Mg3Fe2Si3O12 (Ia-3d): calculated and measured properties

### Volume
| source | value | notes |
|---|---|---|
| r2SCAN+U | 9.93 Å³/atom | calculated |
| lab | 9.45 Å³/atom | diffraction |
| lab | 9.98 Å³/atom | diffraction |